DFT results

FeNi [Pm3̄m]
functional: DFT-PBE
magnetic moment per atom: 1.8 μ_B/atom
lab value: Fe0.5Ni0.5 (alloy, Fm-3m): saturation moment per atom = 1.69 μB (experimental value quoted from Swartzendruber et al.)

BaNi₁₀Zr [P6/mmm]
functional: DFT-PBEsol
magnetic moment per atom: 0.3 μ_B/atom

dinickel germanide [P6₃/mmc], on the lattice of Ni2Si
functional: DFT-PBEsol
magnetic moment per atom: 0.0 μ_B/atom

Cr2SiO5 [Cmc21]
functional: PBE+U
magnetic moment per atom: 0.8 μ_B/atom

Hg₂Mn₃O₈ [C2/m]
functional: DFT-r2SCAN
magnetic moment per atom: 0.7 μ_B/atom

Fe₂O₆PbTi [R3], +1% biaxial strain in the (0001) plane
functional: PBE0
magnetic moment per atom: 0.0 μ_B/atom

Co₆MnO₈ [R3̄m]
functional: DFT-r2SCAN
magnetic moment per atom: 0.2 μ_B/atom

Pb2ZrMnO6 [P4mm]
functional: PBE+U
magnetic moment per atom: 0.3 μ_B/atom

Hf3V2Se8Te2 [P3m1], +1.5% uniaxial strain along [1-100], other dimensions held
functional: PBE+D3(BJ)
magnetic moment per atom: 0.2 μ_B/atom

lithium iron arsenide [P4/nmm], on the lattice of LiFeP
functional: DFT-r2SCAN
magnetic moment per atom: 0.8 μ_B/atom

Co₂Cu₄Pt [R3m]
functional: DFT-PBE
magnetic moment per atom: 0.5 μ_B/atom

Ca₂O₆RuTi [I4/m], on the lattice of Sr2TiRuO6
functional: DFT-r2SCAN
magnetic moment per atom: 0.2 μ_B/atom

Co₂FePt [C2/m], on the lattice of FeCo2Ni
functional: DFT-PBEsol
magnetic moment per atom: 1.5 μ_B/atom

B₂FeNi [P2₁/c]
functional: DFT-PBE
magnetic moment per atom: 0.0 μ_B/atom

Au₂CoCu [C2/m], +2% biaxial strain in the (100) plane, other dimensions held
functional: DFT-PBEsol
magnetic moment per atom: 0.4 μ_B/atom

DyNiSb [F4̄3m]
functional: PBE+U
magnetic moment per atom: 1.7 μ_B/atom

BiFe₂O₆Ti [R3]
functional: DFT-PBE
remark: not the ground state
magnetic moment per atom: 0.9 μ_B/atom

Na₂NiO₂ [I4/mmm]
functional: WC
remark: not the ground state
magnetic moment per atom: 0.4 μ_B/atom

Hf2TiCrN4 [P2/m], +3% biaxial strain in the (100) plane
functional: DFT (LDA)
magnetic moment per atom: 0.1 μ_B/atom

MnTe₂Zn [Pmmm], +2.25% biaxial strain in the (010) plane
functional: DFT-PBEsol
magnetic moment per atom: 0.0 μ_B/atom

Ca₃Mn₂O₇ [Cmc2₁], +3% uniaxial strain along [001]
functional: DFT-PBEsol
magnetic moment per atom: 0.5 μ_B/atom

Fe₃Ge₅HfMn₃Si [P2], +1.6% biaxial strain in the (100) plane, other dimensions held
functional: DFT-PBEsol
magnetic moment per atom: 0.8 μ_B/atom

SrMnCO2 [Pmmm], +1% uniaxial strain along [100]
functional: DFT-PBEsol
magnetic moment per atom: 0.0 μ_B/atom

vanadium(II) bromide [P3̄m1], on the lattice of VI2
functional: r2SCANh
magnetic moment per atom: 1.0 μ_B/atom

GaS₂Se₂V [P6̄m2]
functional: PBE+D3(BJ)
magnetic moment per atom: 0.2 μ_B/atom

B₈FeMg₃ [Cmmm], +1.5% biaxial strain in the (001) plane, other dimensions held
functional: DFT-PBE
magnetic moment per atom: 0.1 μ_B/atom

rhenium ditelluride [P3̄m1]
functional: rVV10
magnetic moment per atom: 0.4 μ_B/atom

Ir3Co [Cmmm], +1.5% biaxial strain in the (001) plane
functional: DFT-PBEsol
magnetic moment per atom: 0.0 μ_B/atom

perovskite yttrium chromite
functional: mBJ
remark: not the ground state
magnetic moment per atom: 0.6 μ_B/atom

PaCl4 [I41/amd]
functional: r2SCANh+D4
magnetic moment per atom: 0.2 μ_B/atom

AgAl₂Co [P4/mmm], +2% uniaxial strain along [001]
functional: rVV10
magnetic moment per atom: 0.1 μ_B/atom

Mn₃Ni₃Sn₂ [Amm2], +2.4% biaxial strain in the (001) plane, other dimensions held
functional: vdW-DF-C09
magnetic moment per atom: 1.0 μ_B/atom
lab value: unstrained Ni1.5Mn1.5Sn (alloy, Fm-3m): saturation moment per atom = 1 μB (3 K, SQUID M(H) extrapolated from 7 T to zero field)